[r2SCAN+rVV10] clean InP(001)-2×4 with mixed dimers, neutral C atom on P's site, 2.77 nm² cell (remark: a carrier lies partly on the slab's underside; includes a rearrangement of the surface): Bader charge of the C atom (in the top atomic layer) = -1.09 e
[transition-state theory on optB88-vdW//r2SCAN+rVV10 (no better than guessing on published processes)] TiN(111), with a full layer of F in the places of the next N versus amorphous SiO2 with 4.1 OH per nm², initial uptake of tricarbonyl(trimethylenemethane)ruthenium after the inhibitor (dimethylamino)trimethylsilane (100 Pa; a layer with a one-molecule gap in each cell wherever it stays), precursor at 10 Pa (remark: r2SCAN+rVV10 missed its lab check on sticking probabilities; first steps on ideal surfaces, not a film's selectivity; one patch of a glass that a learned potential made; the reference surface relaxed to a lower form; the slab has a lower form; this approach missed its lab check on selectivity; uptake on F-covered TiN may be too high; uptake on SiO2 is rough): log10 of the uptake rate on F-covered TiN over that on SiO2 (150 °C) = -3.2
[transition-state theory on optB88-vdW//r2SCAN+rVV10] clean copper (111) surface, reaction HfCl4 → HfCl3* + Cl* at a full inhibitor layer of butyl(dimethylamino)dimethylsilane (bound by SiMe2(nBu)(NMe2) → SiC8H20N* + ½ H2; 1.3 per nm²), 1.48 nm² cell, gas at 10 Pa (remark: not checked against measurements; from a constrained structure, not a true saddle; the top may be a constrained point on the way into the layer; with estimated vibrations): Arrhenius activation energy of the surface reaction starting from the adsorbed state at 250 °C = 0.07 eV, log10(k/s⁻¹) from the adsorbed state at 250 °C = 11.4, log10(k_rev/s⁻¹) at 250 °C = 11.8, log₁₀ of the forward reaction rate per surface site (s⁻¹) at 250 °C, back reaction ignored = 3.6
[harmonic transition-state theory on rev-vdW-DF2] reaction CH2NC* → CH2* + CN* on Ni-terminated δ-Ni2Si(100) (axes b < a < c) (remark: this method missed its lab check on barriers): log10 of the forward rate constant in s⁻¹ at 200 °C = 5.4, log10 of the forward rate constant in s⁻¹ at 300 °C = 6.7, log10 of the forward rate constant in s⁻¹ at 400 °C = 7.6, log₁₀(k_−1/s⁻¹), reverse step, per site with θ = 1 for each reacting adsorbate, T = 300 °C = 3.5
[HSE06 ΔSCF] Si(001)–Si4O5N2 interface, Si atom (bonded to 2 O at 1.61 Å, 1 N at 1.72 Å and 1 S at 2.12 Å; bonded to the added S; 2.8 Å into the amorphous Si4O5N2 from the interface) at an N dangling bond (backed by two Si) with S in place of the N (charge 0; 4.8 Å into the amorphous Si4O5N2 from the interface) in a stack (remark: atoms' shifts narrowly missed their lab check; one small model of the interface; the frozen core made Si's shifts 12% too large in test molecules): Si 2p core-level shift relative to the same atom in the defect-free structure = -0.03 eV
[r2SCAN] Ir (Fm-3m), Ti-C pair (Ti on Ir's site and interstitial C), 108-site supercell, 2.14 Å apart, sharing 4 host neighbours, C beside 5 Ir (remark: not checked against measurements; the interaction reaches far, so further shells and periodic images may matter): binding energy (positive for attraction) = 0.311 eV
[HSE06] WAlB (Cmcm), r2SCAN structure, axes c < a < b: Sharvin conductance per unit area through the (001) plane = 0.300 ×10¹⁵ S/m², Sharvin conductance per unit area through the (100) plane = 0.426 ×10¹⁵ S/m², Sharvin conductance per unit area through the (010) plane = 0.172 ×10¹⁵ S/m², Sharvin conductance per unit area through the (110) plane = 0.417 ×10¹⁵ S/m², Sharvin conductance per unit area through the (101) plane = 0.362 ×10¹⁵ S/m², Sharvin conductance per unit area through the (011) plane = 0.295 ×10¹⁵ S/m²
[ωB97X-D3(BJ)] the gas-phase protolysis Ir(EtCp)(chd) + CH3OH → Ir(CH3O)(chd) + EtCpH, EtCpH: 1-ethylcyclopentadiene, chd: 1,3-cyclohexadiene: internuclear separation of the reacting Ir–C bond in the first reactant = 2.19 angstrom, first-reactant Mayer bond order for the Ir–C bond that undergoes reaction = 2.12, Hirshfeld charge q_Ir in reactant 1 = 0.15 e, H–O bond length (reacting bond, second reactant) = 0.96 angstrom, BO_Mayer(H–O) of the reacting bond in reactant 2 = 0.98
[harmonic transition-state theory on rev-vdW-DF2] reaction TaH3(cyclo[CCHCHCHCH])(Cp)* → TaH3(Cp)* + cyclo[CCHCHCHCH]* on Si-terminated TaSi2(10-12) (remark: this method missed its lab check on barriers; the surface itself rearranges; the barrier may be too low, as DFT didn't follow the whole path): log₁₀(k_−1/s⁻¹), reverse step, per site with θ = 1 for each reacting adsorbate, T = 300 °C = 0.7
[PBEsol on rescaled r2SCAN geometries] cubic Mo3Si (trimolybdenum silicide) (Pm-3n): E_form = -0.37 eV per atom; vs measured: formation enthalpy = -122 kJ/mol (molten-electrolyte EMF)
[rev-vdW-DF2] reaction Hf(N(CH3)2)3(NH2)* → Hf(N(CH3)2)3* + NH2* on Hf/N-terminated HfN(100) (remark: this method puts whole depositions too far uphill; the program warned about an electronic state): ΔrE for separately adsorbed species = 0.87 eV
[ωB97M-V//ωB97X-D3(BJ)] the gas-phase dissociative ionization e⁻ + Si(CH2Ph)(OMe)3 → Si(CH2Ph)(OMe)2 + OCH3⁺ (rearranged) + 2 e⁻ (remark: not checked against measurements): minimum energy thermochemically required for the reaction at 0 K = 12.45 eV
[r2SCAN] N on O's site in amorphous In-Ga-Zn oxide (In:Ga:Zn = 2:2:1), charge -1, as a nitride ion, with N bonded to Ga at 1.88 Å, Ga at 1.95 Å, Ga at 1.96 Å, In at 2.21 Å (remark: a learned potential made the glass): highest defect-mode frequency in the harmonic, fixed-host approximation = 769 cm^-1, AIM charge q(N) of that atom = -1.64 e
[RPBE//rev-vdW-DF2] MoO2F2* dissociation to MoOF2* + O* at the (111) surface of molybdenum: forward barrier Ea,fwd, referenced to the adsorbed reactant = 0.61 eV, transition-state level on the energy profile, with the gas-phase reactant as zero = -3.24 eV
[r2SCAN] hexagonal Zr5AgPb3 (P63/mcm), r2SCAN structure: Sharvin conductance per unit area through the (0001) plane = 0.543 ×10¹⁵ S/m², Sharvin conductance per unit area through the (10-10) plane = 0.228 ×10¹⁵ S/m², Sharvin conductance per unit area through the (11-20) plane = 0.229 ×10¹⁵ S/m², Sharvin conductance per unit area through the (10-11) plane = 0.450 ×10¹⁵ S/m²
[PBE0-D3(BJ)//ωB97X-D3(BJ)] gas-phase dissociative electron attachment e⁻ + AlMe2(OPh) → AlMe2 + OPh⁻ (remark: not checked against measurements): minimum energy thermochemically required for the reaction at 0 K = 1.98 eV